Calculated properties

Q: What does PET-OMAD-S (machine-learned potential) give for HfPtSi (space group Pnma)?
A: The bulk modulus is 187 GPa.

Task: estimate the PBEsol result for cubic In4P3Bi (space group P-43m).
Answer: shear modulus (Hill average) 25.23 GPa, Young's modulus (Hill average) 65.73 GPa, elastic constant C11 78.53 GPa, elastic constant C12 44.12 GPa, elastic constant C44 32.60 GPa and Poisson's ratio (Hill average) 0.303

Q: What does HSE06@PBE give for Ga3AlSb4 (space group P-43m)?
A: The theoretical smallest direct gap is 0.959 eV.

Task: estimate the PBE result for β-KBiS2 (in the TlBiS2 lattice).
Answer: theoretical band gap 1.49 eV
Measurements on unstrained KBiS2 (R-3m) find a band gap of 1.55 eV (powder, diffuse reflectance).

Q: What does PBEsol give for tetragonal BaO2 (space group I4/mmm) (under 10 GPa) (remark: doubtful)?
A: The lattice constant c is 6.523 Å.
Experimentally, BaO2 (CaC2 type, I4/mmm) at ambient pressure has c = 6.841 Å.

Q: What does PBEsol give for wolframite InTaO4 (in the YTaO4 lattice) (remark: doubtful)?
A: The electron effective mass is 0.69 electron masses.

Task: estimate the MS2 result for Ge3Si (space group P-4m2).
Answer: volume 22.1 Å³ per atom

Q: What does PBEsol give for rhombohedral BaHgO2 (space group R-3m) (biaxial ε_∥ = -1.5%, (0001) plane)?
A: The elastic constant C33 is 154.3 GPa, the elastic constant C44 is 4.42 GPa, the energy relative to the unstrained cell is 2.402 meV/atom, the mean in-plane stress, positive in tension is -1.018 GPa and the Poisson's ratio (Hill average) is 0.406.

Task: estimate the r2SCAN result for tetragonal TiSb2 (space group I4/mcm).
Answer: volume 21.7 Å³ per atom
Experimentally, TiSb2 (I4/mcm) has a volume of 21.51 Å³/atom (293 K, diffraction).

Q: What does PBEsol give for scheelite-type BaWO4 (space group I41/a) (remark: without LO-TO splitting)?
A: The highest zone-center phonon is 917 cm⁻¹.
When it is measured, the highest zone-centre phonon is 926 cm⁻¹ (scheelite, single crystal, 300 K, Raman scattering).

Q: What does MACE-MPA-0 (machine-learned potential) give for RuIrGeTi (space group P4mm) (remark: doubtful: the cell is unstable against strain in DFT)?
A: The elastic constant C44 is 77.09 GPa and the Poisson's ratio (Hill average) is 0.392.

Task: estimate the HSE06 result for trigonal CaCd2As2 (space group P-3m1) (in the CaCd2Sb2 lattice).
Answer: theoretical smallest direct gap 0.404 eV

Q: What does PBE give for AlB2-type ZrB2 (space group P6/mmm) (uniaxially strained by +0.8% along [11-20])?
A: The volume is 10.3 Å³ per atom.
When unstrained ZrB2 (P6/mmm) is measured, the volume is 10.18 Å³/atom (diffraction).

Task: estimate the PBEsol result for diamond (C) (under 5 GPa).
Answer: theoretical band gap 4.06 eV
When C (diamond, Fd-3m) at ambient pressure is measured, the band gap is 5.47 eV.

Task: estimate the PBE result for ZrSiC2 (space group P3m1) (remark: doubtful).
Answer: electron effective mass 0.25 electron masses

Task: estimate the PET-OMAD-S (machine-learned potential) result for trigonal In2GaN3 (space group P-3m1).
Answer: shear modulus (Hill average) 91.21 GPa, Young's modulus (Hill average) 234.3 GPa, elastic constant C11 308.0 GPa, elastic constant C12 144.7 GPa, elastic constant C13 89.35 GPa and elastic constant C33 369.7 GPa

Q: What does PBEsol give for tetragonal NbNi3 (space group I4/mmm) (in the NbGa3 lattice)?
A: The magnetic moment is 0.00 μB per atom.

Task: estimate the revPBE result for zinc-blende InP (space group F-43m) (-1.5% uniaxial strain along [001]).
Answer: hole mass (harmonic mean over directions) 0.082 m_e, energy relative to the unstrained cell 1.016 meV/atom and uniaxial stress, positive in tension -0.783 GPa
In experiments on unstrained InP (F-43m), the hole mass is 0.56 m_e (300 K).

Task: estimate the PET-OMAD-S (machine-learned potential) result for B1 TaC (+1.6% (001) biaxial strain, out-of-plane dimension fixed).
Answer: lowest optical phonon at the zone centre (negative if imaginary) 513.8 cm⁻¹

Task: estimate the PBEsol on HSE06 bands with spin–orbit coupling result for tetragonal ScAlN2 (space group P4/mmm) (uniaxially strained by -1% along [110]) (remark: doubtful).
Answer: electron mobility at 300 K (mean over directions) 338.0 cm²/(V s), electron mobility at 300 K (along the stress) 533.0 cm²/(V s), electron mobility at 300 K (across the stress, on average) 240.4 cm²/(V s), hole mobility at 300 K (mean over directions) 251.7 cm²/(V s), hole mobility at 300 K (along the stress) 392.1 cm²/(V s) and hole mobility at 300 K (across the stress, on average) 181.5 cm²/(V s)

Task: estimate the PBEsol result for PbGeSeTe (space group R3m).
Answer: elastic constant C13 29.82 GPa, elastic constant C33 58.63 GPa, elastic constant C44 34.27 GPa, Poisson's ratio (Hill average) 0.240, longitudinal speed of sound in a polycrystal 3.313 km/s and transverse speed of sound in a polycrystal 1.939 km/s

Q: What does LDA give for cristobalite-type BAsO4 (space group I-4) (remark: doubtful)?
A: The hole mass (harmonic mean over directions) is 2.109 m_e.

Q: What does PET-OMAD-S (machine-learned potential) give for tetragonal RhS2 (space group P42/mnm)?
A: The lowest optical phonon at the zone centre (negative if imaginary) is -105.4 cm⁻¹.

Q: What does HSE03 give for trigonal ScInAlN3 (space group P3m1) (+3% [0001] uniaxial strain, lateral dimensions fixed)?
A: The theoretical smallest direct gap is 3.096 eV.